DFT results

Formula, Space group, System, experiment, Method, Volume per atom [Å3/atom]
YPbS2, P4/mmm, -, -, MS2, 23.6
rutile ruthenium dioxide, -, uniaxial strain ∥ [110]: -0.5%, unstrained RuO2 (P42/mnm): volume 10.46 Å³/atom (diffraction), GGA-PBEsol, 10.2
vacancy-ordered double perovskite cesium hexachlorotitanate, -, -0.8% biaxial strain parallel to (001), unstrained Cs2TiCl6 (Fm-3m): volume 29.64 Å³/atom (diffraction), GGA-PBE, 33.2
SrZn2Sb2, #164, +3% biaxial strain parallel to (0001), unstrained SrZn2Sb2 (P-3m1): volume 27.06 Å³/atom (diffraction), GGA-PBE, 29.0
ScTiN2, #123, -, -, GGA-PBE, 10.4
diamond-cubic germanium, -, -, "volume 22.64 Å³/atom (298 K, diffraction)", PET-OMAD-S (machine-learned potential), 22.8
diamond (carbon), -, -, "volume 5.67 Å³/atom (293 K, diffraction)", GGA-PBEsol, 5.6
hexagonal Li3P, P63/mmc, +1% biaxial strain in the (0001) plane, "unstrained Li3P (P63/mmc): volume 14.63 Å³/atom (167 K, diffraction)", PET-OMat-S (machine-learned potential), 14.9
O3-sodium cobalt oxide, #166, +1% biaxial strain parallel to (0001), -, r²SCAN, 9.4
rhombohedral sodium azide, -, -, -, LDA, 13.3
anatase TiO2, I41/amd, -, volume 11.36 Å³/atom (diffraction), GFN1-xTB (tight binding), 10.2
triniobium aluminide, #71, -, -, r²SCAN, 17.6
zinc blende mercury telluride, -, P = 4 GPa, HgTe (F-43m) at ambient pressure: volume 33.50 Å³/atom (diffraction), r²SCAN, 32.8
RuCu2Al3, #123, -, -, GGA-PBEsol, 13.0
D022 vanadium trialuminide, -, -, -, GGA-PBE, 14.8
zinc-blende CdS, F-43m, +2.4% biaxial strain in the (001) plane, unstrained CdS (F-43m): volume 24.81 Å³/atom (diffraction), Stillinger-Weber (force field), 25.6